Simulation summary

## tetragonal LuTaO₄ in P4̄m2
PBE results
atomic volume: 11.3 Å³ per atom
observed: LuTaO4 (P2/c): volume = 11.92 Å³/atom (diffraction)

## tetragonal KSn₂Br₅ in I4/mcm
PET-OMat-S (machine-learned potential) results
atomic volume: 33.9 Å³ per atom

## Ti4C3 in R-3m, -3% biaxial strain in the (10-10) plane
GFN1-xTB (tight binding) results
atomic volume: 12.4 Å³ per atom

## tetragonal NaBiHf₂O₆ in P4mm
PBE results
atomic volume: 14.3 Å³ per atom

## B2 MgAg in Pm3̄m
PBE results
atomic volume: 18.4 Å³ per atom
observed: volume = 18.00 Å³/atom (diffraction)

## cubic CaCl₂ in Fm3̄m
r2SCAN+rVV10 results
atomic volume: 24.7 Å³ per atom
observed: CaCl2 (Pnnm): volume = 28.09 Å³/atom (diffraction)

## hexagonal AlCu in P6̄m2
AM05 results
atomic volume: 13.2 Å³ per atom
observed: AlCu (C2/m): volume = 14.03 Å³/atom (diffraction)

## hexagonal VTaC₂ in P6̄, (112̄0)-plane biaxial strain: -1.2%
MACE-MPA-0 (machine-learned potential) results
atomic volume: 11.0 Å³ per atom